Hf4FeZn3 in P4/mmm, spins alternating (110) planes
functional: DFT (PBEsol)
volumetric mass density: 12.04 g/cm³
average nearest-neighbor distance ⟨dNN⟩: 2.769 Å

Zr3Sn in I-4
functional: PET-OMat-S (machine-learned potential)
V/N: 23.6 Å3/atom
expt.: Zr3Sn (Pm-3n): volume 22.31 Å³/atom (diffraction)

Nb2MoSe2Te4 in P3m1
functional: r2SCAN+rVV10
E_form: -0.52 eV atom⁻¹

Zr2TiGe6 in C222
functional: DFT (PBEsol)
remark: without LO-TO splitting
top zone-centre optical mode: 256 cm-1